1. LiSr3AlAs2Se2 (space group P2/m): r²SCAN formation energy -1.63 eV per atom
2. KNaZnSiSe4 (space group P4/nbm): HSE06 calculated band gap 3.00 eV
3. KNbO3 (space group Pm-3m), (210) surface: r²SCAN surface energy 1.03 J/m²
4. Si (space group C2/m): r²SCAN bulk modulus 83 GPa [experiment: Si (diamond, Fd-3m): bulk modulus = 99 GPa]
5. orthorhombic CsTcO4 (space group #60): r2SCAN+rVV10 volume 20.4 Å³ per atom
6. monoclinic Na5AlO4 (space group #11): r²SCAN volume 12.3 Å³ per atom [experiment: Na5AlO4 (Pbca): volume = 13.29 Å³/atom (diffraction)]
7. Cs6Cu3MnTa2Se4S8 (space group Fddd): r²SCAN (remark: the magnetic order is undecided) largest atomic moment 2.47 μB, magnetisation 0.00 T, lead of parallel spins over the best other order 0.0 meV per magnetic atom
8. monoclinic V15OsB16 (space group #6): r²SCAN shear modulus 240 GPa, Young's modulus 566 GPa
9. trigonal Li2Sc2Zr5N8 (space group #156): PBEsol bulk modulus 201 GPa
10. monoclinic WPt3 (space group #12): r²SCAN shear modulus 120 GPa, Young's modulus 316 GPa
11. M'-LuTaO4 (space group P2/c), (11-1) surface: r²SCAN surface energy 1.03 J/m²
12. antifluorite Rb2Se: r2SCAN's harmonic phonons zero-point shift of the gap at a fixed lattice, with r2SCAN's phonons -170 meV, shift of the gap at 300 K at a fixed lattice, with r2SCAN's phonons -382 meV